DFT results

| compound | symmetry | functional | remark | result | measured |
|---|---|---|---|---|---|
| hexagonal TlCl | P6₃/mmc, no. 194 | r2SCAN+rVV10 | - | volume 31.7 Å³ per atom | TlCl (Pm-3m): volume = 29.68 Å³/atom (diffraction) |
| hexagonal LaRh₆As₄ | P6̄m2, no. 187 | r²SCAN | - | heat of formation -0.76 eV per atom | - |
| cubic BaLaCuMnO₆ | F4̄3m, no. 216 | r²SCAN | - | volume 11.7 Å³ per atom | - |
| Ba2AuN | R-3m | r²SCAN | - | net magnetization 0.00 μB/atom | - |
| hexagonal YAl₃C₃ | P6₃/mmc, no. 194 | r2SCAN+rVV10 | - | volume 12.4 Å³ per atom | - |
| orthorhombic NaFeTi₂O₆ | Amm2, no. 38 | r²SCAN | - | heat of formation -2.70 eV per atom | - |
| trigonal RbAu₃S₂ | P3̄m1, no. 164 | r²SCAN | - | density 7.27 g cm⁻³; formation energy with respect to competing phases -12 meV per atom; cohesive energy Ec 3.35 eV per atom | - |
| triclinic AlTeI₇ | P1̄, no. 2 | r2SCAN+D4 | - | volume 43.1 Å³ per atom | AlTeI7 (Pc): volume = 45.50 Å³/atom (diffraction) |
| BeCr2S4 | Fd-3m | r²SCAN | - | largest local moment 2.66 Bohr magnetons; magnetization 0.00 T; E(lowest non-FM order) − E(FM) -27 meV per magnetic atom | - |
| tetragonal KAuO | I4/mmm, no. 139 | r2SCAN+rVV10 | - | heat of formation -0.95 eV per atom | - |
| ZrTeCl2 | Pnma | r²SCAN | - | density 3.83 g cm⁻³; formation energy with respect to competing phases 53 meV per atom; cohesive energy Ec 4.30 eV per atom | - |
| SmScAs | P4/nmm | PBE | - | density 6.42 g cm⁻³; formation energy with respect to competing phases -8 meV per atom; total density of states (TDOS) at EF 0.79 per eV per atom | - |
| cubic perovskite RbCoF₃ | - | r2SCAN+U | - | density 4.77 g cm⁻³; formation energy with respect to competing phases -27 meV per atom | density = 4.757 g/cm³ (perovskite (cubic), 295 K, X-ray) |
| Cs2La3YCl14 | Cmcm | r2SCAN+rVV10 | - | net magnetization 0.00 μB/atom | - |
| PdCl2 | P-1 | r2SCAN+rVV10 | - | density 4.38 g cm⁻³; cohesive energy Ec 3.04 eV per atom | PdCl2 (phase not stated): cohesive energy = 2.83 eV per atom (heats of formation); PdCl2 (rhombic, Pnnm): density = 4 g/cm³ |
| monoclinic AsSI | C2/m, no. 12 | r2SCAN+rVV10 | - | net magnetization 0.00 μB/atom | - |
| orthorhombic NaLaO₂ | Pmmn, no. 59 | PBEsol | - | density 5.05 g cm⁻³ | - |
| TlAl5Cr2O12 | R-3 | r2SCAN+rVV10 | - | bulk modulus B0 75 GPa | - |
| monoclinic SnRe₂O₆ | C2/m, no. 12 | r²SCAN | - | largest local moment 0.50 Bohr magnetons; magnetization 0.00 T; E(lowest non-FM order) − E(FM) -71 meV per magnetic atom | - |
| orthorhombic La₂NiAs₂ | Ibam, no. 72 | PBE | - | density 6.54 g cm⁻³; formation energy with respect to competing phases 102 meV per atom; cohesive energy Ec 5.00 eV per atom; total density of states (TDOS) at EF 0.24 per eV per atom | - |
| tetragonal CsSmSn | P4/nmm, no. 129 | r²SCAN | 4f moments left out | net magnetization 0.00 μB/atom | - |
| monoclinic ordered GeSe₀.₅S₀.₅ | P2₁/m, no. 11 | HSE06+D3 | - | net magnetization 0.00 μB/atom | - |
| tetragonal Cs₂SnBr₂Cl₄ | I4/mmm, no. 139 | r2SCAN+rVV10 | - | heat of formation -1.74 eV per atom | - |
| orthorhombic MoRuGe | Pnma, no. 62 | r²SCAN | - | largest local moment 0.86 Bohr magnetons; magnetization 0.00 T; spin polarization ratio at the Fermi energy (absolute value) 0.0 %; E(lowest non-FM order) − E(FM) -25 meV per magnetic atom | - |